Simulation summary

Task: estimate the r2SCAN result for a 2D sheet of BiSbSe2Te (biaxial strain ε∥ = -1%) (remark: without LO-TO splitting).
Answer: top zone-centre optical mode 193 cm⁻¹

Q: What does PET-MAD-S 1.6 (machine-learned potential) give for hcp Nb (P63/mmc) (remark: without LO-TO splitting)?
A: The top zone-centre optical mode is 233 cm⁻¹.

Task: estimate the PET-OMAD-S (machine-learned potential) result for Ag2CoAl (#123) (under an applied pressure of 4 GPa) (remark: without LO-TO splitting).
Answer: top zone-centre optical mode 295 cm⁻¹

Q: What does PBE give for BaHg2CTe (#156) (remark: without LO-TO splitting)?
A: The top zone-centre optical mode is 390 cm⁻¹.

Task: estimate the PET-OMAD-S+D3(BJ) (machine-learned potential) result for 1T-HfSe2 (#164) ((0001) plane strained biaxially by +0.8%) (remark: without LO-TO splitting).
Answer: top zone-centre optical mode 221 cm⁻¹

Task: estimate the PET-OMat-S (machine-learned potential) result for ZrTa2Nb2N5 (#160) (remark: without LO-TO splitting).
Answer: top zone-centre optical mode 525 cm⁻¹

Q: What does PBE give for α-NaAlO2 (remark: without LO-TO splitting)?
A: The top zone-centre optical mode is 651 cm⁻¹.

Experiment gives unstrained SnS2 (P-3m1) a highest zone-centre phonon of 339 cm⁻¹ (single crystal, room-temperature far-infrared reflectivity).
Q: What does PBE+D3(BJ) give for 2H-SnS2 (#164) ((0001) plane strained biaxially by -1%) (remark: without LO-TO splitting)?
A: The top zone-centre optical mode is 339 cm⁻¹.